DFT results

| Compound | Symmetry | Case | expt. | Method | Remark | Result |
|---|---|---|---|---|---|---|
| orthorhombic Mo2Al | Fmmm, #69 | - | - | EAM (force field) | doubtful: it relaxed to a cell whose proportions differ from the given one's by over 8% | frequency of the lowest Γ-point optical mode (negative values denote imaginary frequencies) 87.05 cm^-1 |
| rhombohedral TaNb2Au6 | R-3m, #166 | at 2 GPa | - | r2SCAN | - | unit-cell edge length a 8.036 Å; c lattice constant 8.212 Å; ρ 16.80 g/cm^3; average distance from each atom to its closest neighbor 2.693 Å; shortest Au nearest-neighbour distance 2.676 Å; longest center-to-vertex distance in the Au coordination polyhedron 3.012 Å |
| tetragonal Ba3Sc2Cu2O5S2 | I4/mmm, #139 | -2.25% uniaxial strain along [001] | unstrained Ba3Sc2Cu2O5S2 (I4/mmm): band gap = 3.27 eV (powder, diffuse reflectance) | HSE06 | - | computed direct gap Eg,dir 2.966 eV |
| tetragonal PoAlGaO4 | I-4m2, #119 | - | - | r2SCAN+D4 | - | hole effective mass (harmonic mean over directions) 1.321 mₑ |
| monoclinic NaO3 | P2_1, #4 | +0.5% uniaxial strain along [001] | - | r2SCAN | doubtful: the differences between the cells may be largely numerical noise or rounding; without LO-TO splitting | maximum zone-center phonon frequency (no LO-TO splitting) 1083 cm^-1 |
| PtCuAl2 | Cmme | - | - | LDA | doubtful: it includes the strain energy of another functional's geometry | E_form -0.6 eV atom⁻¹ |
| hexagonal AlNi2In | P6_3/mmc, #194 | - | - | OFR2 | - | D(E) averaged from about 0.2 eV below to about 0.2 eV above EF 0.439 states/eV per atom |
| cubic Mn3Ga | Fm-3m, #225 | - | Mn3Ga (D0_22, I4/mmm): ordered moment = 3.29 μB (for Mn, 2b site, total magnitude, tilted 21 deg from c-axis, neutron diffraction) | AM05+SOC | - | D(E) averaged from about 0.2 eV below to about 0.2 eV above EF 1.122 states/eV per atom; highest spin moment of any atom 2.508 μB; maximum absolute site-resolved orbital moment m_orb 0.034 μB |
| monoclinic Ge4F4IBr3 | Cm, #8 | - | - | r2SCAN+rVV10 | - | hole effective mass (harmonic mean over directions) 1.993 mₑ; highest Γ-point phonon frequency of the simulation cell 502.4 cm^-1 |
| trigonal ScIn6GaN8 | P3m1, #156 | - | - | PBEsol | - | E_form -0.3 eV atom⁻¹ |
| LaNiCuSi | P63mc | on the lattice of SrNiCuSi | - | r2SCAN | - | average distance from each atom to its closest neighbor 2.540 Å; avg. NN distance at the La site (14 neighbors) 3.338 Å |
| Ba2LaSbO6 | Fm-3m | on the lattice of Ba2YSbO6 | unstrained Ba2LaSbO6 (R-3): static permittivity = 15.8 (polycrystal, resonant modes of a filled microwave cavity) | r2SCAN+D3(BJ) | - | ε(0) 23 |